First-principles data

PBE run on Mg₂ZnS₃ (space group P3m1, trigonal) finished: bulk modulus = 60 GPa
PBEsol run on Hg₂F (space group P3̄m1, trigonal) finished: volume = 18.3 Å³/atom
LAK run on HfTi₂Ta₂N₅ (space group R3m, rhombohedral) (remark: doubtful) finished: density of states within about 0.2 eV of the Fermi level = 0.351 states/eV per atom
optB88-vdW run on BiPTe (space group P3m1, trigonal) (remark: doubtful: it includes the strain energy of another functional's geometry) finished: energy of formation = 0.10 eV/atom
optB88-vdW run on HfZrS₂Se₂, sheet, strained +3% along both in-plane axes (remark: doubtful) finished: electron affinity = 5.29 eV
rSCAN run on VNiSi (space group F4̄3m, cubic) finished: net moment = 0.33 μB/atom
LDA run on TiAu₂ (space group I4/mmm, tetragonal), (001) biaxial strain, ε = -0.8% finished: calculated band gap = 0.00 eV
PBE run on YGa₂N₃ (space group P3̄m1, trigonal) finished: calculated band gap = 1.13 eV
PBE run on NbMoCo6 (space group P-6m2), -1.5% uniaxial strain along [0001] finished: volume = 11.6 Å³/atom
PBEsol run on MnCr₂CoGe₂ (space group P3m1, trigonal) (remark: not the ground state) finished: density of states within about 0.2 eV of the Fermi level = 0.865 states/eV per atom, spin polarisation near the Fermi level = 15.48 %, largest spin moment on one atom = 2.133 μB
PET-OMat-S (machine-learned potential) run on MnTi₂PbO₆ (space group R3, rhombohedral) finished: volume = 12.1 Å³/atom
PBEsol run on Ag₃Cd (space group Pnnm, orthorhombic), (100) biaxial strain, ε = +0.5% finished: lattice constant a = 4.956 Å, lattice constant b = 9.513 Å, lattice constant c = 2.957 Å, density = 10.39 g/cm³, mean distance to the nearest neighbour = 2.886 Å, shortest distance from Ag to its first shell of neighbours = 2.886 Å
GW (G0W0@PBE) run on wurtzite BeO finished: calculated band gap = 10.32 eV; vs observed: band gap = 10.59 eV (ground-state structure, not zinc-blende; at Γ)
PBE run on Cs₅LiTe₃ (space group P6̄2m, hexagonal), at 2 GPa finished: lattice constant a = 9.701 Å, lattice constant c = 5.007 Å, density = 4.291 g/cm³, mean distance to the nearest neighbour = 3.246 Å, mean distance from the Te site to its first shell of neighbours = 2.706 Å
MACE-MPA-0 (machine-learned potential) run on SnSiC₂ (space group P4̄m2, tetragonal), (110) biaxial strain, ε = +1.5% finished: lowest optical phonon at the zone centre (negative if imaginary) = 195.1 cm⁻¹
PW91 run on Sn2GeSi (space group Pmm2), +1% uniaxial strain along [001] (remark: doubtful) finished: density of states within about 0.2 eV of the Fermi level = 0.083 states/eV per atom
PBEsol run on ScIn₃N₄ (space group Pm3̄m, cubic) finished: calculated band gap = 0.19 eV
r2SCAN run on TaWMo₂S₈ (space group Pmm2, orthorhombic), uniaxial strain ∥ [100]: +3.6% finished: density of states within about 0.4 eV of the Fermi level = 0.211 states/eV per atom
vdW-DF-cx run on GeSe (space group Ibam, orthorhombic) finished: volume = 24.4 Å³/atom; vs observed: GeSe (Pnma): volume = 22.57 Å³/atom (diffraction)
PET-OMat-S (machine-learned potential) run on zincblende InSb, (001) biaxial strain, ε = -1.5% finished: volume = 36.1 Å³/atom; vs observed: unstrained InSb (F-43m): volume = 34.12 Å³/atom (diffraction)
SevenNet-0 (machine-learned potential) run on Li₂CdZnF₆ (space group R3, rhombohedral), uniaxial strain ∥ [112̄0]: +1.6% finished: volume = 11.9 Å³/atom
LDA run on Ba₃Y₂O₅F₂ (space group I4/mmm, tetragonal), lattice fixed to that of Ba₃In₂O₅F₂ finished: hole mass (harmonic mean over directions) = 1.200 m_e
PBEsol run on Sc₃GaAlN₅ (space group I4mm, tetragonal), (001) biaxial strain, ε = -1.5% finished: energy relative to the unstrained cell = 6.730 meV/atom, mean in-plane stress, positive in tension = -6.986 GPa
PBEsol run on defect chalcopyrite CdIn₂Te₄ (space group I4̄, tetragonal), +1.6% axial strain along [001] at fixed cross-section finished: mean distance to the nearest neighbour = 2.815 Å, shortest distance from Cd to its first shell of neighbours = 2.828 Å, longest distance from Cd to its first shell of neighbours = 2.828 Å
SCAN run on L12 PtFe₃ (space group Pm3̄m, cubic) finished: net moment = 2.32 μB/atom; vs observed: saturation moment per atom = 2.15 μB
PBE run on TiS (space group P63mc) (remark: doubtful) finished: density of states within about 0.2 eV of the Fermi level = 0.571 states/eV per atom
r²SCAN+rVV10 run on WMoS₂Te₂ (space group P3m1, trigonal) finished: volume = 21.4 Å³/atom
r2SCAN run on Ta₃WC₂ (space group P3m1, trigonal) finished: lattice constant a = 3.101 Å, lattice constant c = 9.710 Å, density = 15.42 g/cm³, mean distance to the nearest neighbour = 2.169 Å
PW91 run on cubic KAlO₂, lattice fixed to that of RbAlO₂ finished: calculated smallest direct gap = 2.893 eV
r2SCAN run on Ga₄TeSeS₂, sheet finished: mean electron mass = 0.23 m_e
PBE run on SbCrO3 (space group P4mm), at 6 GPa finished: net moment = 0.59 μB/atom
PBE run on Co₂₂InC₆ (space group F4̄3m, cubic) finished: lattice constant a = 10.38 Å